compound & symmetry & system & measured & functional & remark & result \\
\hline
C4H4Br2 & P-1, triclinic & with the lattice vectors of C4H4I2 & - & r2SCAN+D3(BJ) & - & reciprocal of the direction-averaged inverse hole effective mass 4.238 m_e \\
Co2Te & Cmcm, orthorhombic & - & - & HSE06 & - & magnetic moment 1.1 μB per atom \\
Ti4Ru6Bi2SbAs & Cm, monoclinic & (001)-plane biaxial strain: -3% & - & r2SCAN & - & energy relative to the unstrained structure 31.79 meV/atom; average in-plane normal stress (+ tensile, − compressive) -10.10 GPa \\
Ca3W2N6 & I4/mmm, tetragonal & (001)-plane biaxial strain: -1% & - & MVS & - & computed VBM–CBM gap 0.0 eV \\
Sr3NiAs2O9 & P-3m1 & - & - & MACE-MPA-0 (machine-learned potential) & - & bulk modulus B 136 GPa \\
MgNi8 & I4/mmm & spins alternating (001) planes & - & PBEsol & - & average volume per atom 11 Å3/atom \\
InTe2 & C2/m, monoclinic & - & - & WC & - & E_f -0.2 eV/atom \\
LaSiNbO6 & P-31c, trigonal & - & - & SevenNet-l3i5 (machine-learned potential) & - & min. optical phonon freq. at Γ (imag. as negative) 80.63 cm⁻¹ \\
Zr2TiCu3 & P4/mmm, tetragonal & - & - & PBEsol & - & E_f -0.1 eV/atom \\
americium oxybromide & - & two-dimensional structure, biaxially strained in plane by +2.25% & - & r2SCAN & doubtful & work function φ 5.8 eV \\
MgRh2CoC & P4/mmm, tetragonal & - & - & MS-B86bl & - & density of electronic states g(E) within roughly 0.2 eV on either side of the Fermi level 0.352 states/eV per atom; spin polarization around the Fermi energy -58.79 %; largest single-site spin moment (m_max) 1.116 Bohr magnetons \\
Sr7Bi3O2 & I4/mmm, tetragonal & - & - & HSE03 & - & computed VBM–CBM gap 0.0 eV \\
NbNi3 & Pmmn, orthorhombic & - & a = 4.25, b = 5.11, c = 4.54 Å (diffraction, on the paper's own axes) & r2SCAN & - & a-axis length 4.215 Å; cell length b 5.064 Å; lattice constant c 4.512 Å; D_calc 9.277 g cm⁻³; nearest-neighbor distance averaged over all atoms 2.503 Å; shortest center-to-vertex distance in the Ni coordination polyhedron 2.492 Å \\
Y2Cr2B3 & C2/m & - & - & vdW-DF3-opt1 & - & computed VBM–CBM gap 0.0 eV \\
Ba2OsN2 & I4/mmm & - & - & HSE06 & doubtful: it includes the strain energy of another functional's geometry & E_f -0.5 eV/atom \\
NbPd2CoSi4 & Pm, monoclinic & - & - & OFR2 & doubtful: it includes the strain energy of another functional's geometry & E_f -0.4 eV/atom \\
γ-TaNO & - & - & volume 13.51 Å³/atom (diffraction) & CHGNet 0.3.0 (machine-learned potential) & - & average volume per atom 14 Å3/atom \\
Mo4GaGeC2 & P-6m2 & - & - & TM & - & density of electronic states g(E) within roughly 0.2 eV on either side of the Fermi level 0.534 states/eV per atom \\
brownmillerite barium indate & - & (001)-plane biaxial strain: -1% & Ba2In2O5 (Ima2): optical gap 2.94 eV (at an unstated temperature, by diffuse reflectance spectroscopy, on a polycrystal) & HSE06 & - & computed minimum direct band gap 2.254 eV \\
AuAsSe & P21/m, monoclinic & pressurized to 3 GPa & - & r2SCAN & - & a-axis length 3.930 Å; cell length b 3.726 Å; lattice constant c 8.152 Å; D_calc 9.768 g cm⁻³; nearest-neighbor distance averaged over all atoms 2.552 Å; volumetric strain -4.626 % \\
YFeCd5 & P4/mmm, tetragonal & - & - & PBEsol+DMFT & not the ground state & long-time d-shell moment in the paramagnet (maximum over sites) 2.165 Bohr magnetons; maximum equal-time d-shell moment 2.392 Bohr magnetons \\
La2Te2S & R-3m, rhombohedral & (0001)-plane biaxial strain: -3% & - & PBE0-1/3 & - & computed minimum direct band gap 2.701 eV \\
In2AlPAs2 & P3m1, trigonal & pressurized to 6 GPa & - & r2SCAN & doubtful & effective mass of electrons 0.10 m_e \\
Ag7Cu & P4/mmm, tetragonal & (110)-plane biaxial strain: +2% & - & GFN1-xTB (tight binding) & - & average volume per atom 18 Å3/atom \\